## ZrNiAl(10-10) surface [No. 189], 17.7 Å thick film
DFT-PBEsol results
work function φ: 3.75 eV

## PdSe2 [Pa-3], (100) surface, 6.3 Å film
DFT-PBEsol results
work function φ: 5.03 eV
lab value: PdSe2 (puckered pentagonal layered, Pbca): work function 4.88 eV (film, 20 layers, Kelvin probe force microscopy)

## TiWGa6(010) surface [No. 12], 5.7 Å thick film
DFT-PBE results
work function φ: 4.31 eV

## TiGeSb, (100)-cut slab, thickness ≈ 7 Å
DFT-PBEsol results
work function φ: 4.24 eV